At the r²SCAN level, orthorhombic Mg$_2$ZnS$_3$ in #36 (anion: S) shows a ΔE$_{rxn}$ for hydrolytic decomposition yielding H$_2$S of -0.43 eV per H₂O. At the r²SCAN+U level, inverse trirutile V$_2$WO$_6$ shows a net magnetic moment μ of 0.00 μB per atom. According to r²SCANh, calcium metagermanate perovskite in #62 has a volume of 10.2 Å³ per atom. As measured, it has a volume of 10.32 Å³/atom (diffraction). At the r²SCAN level, tetragonal TiAuAl$_2$ in #123 shows a bulk elastic modulus of 137 GPa.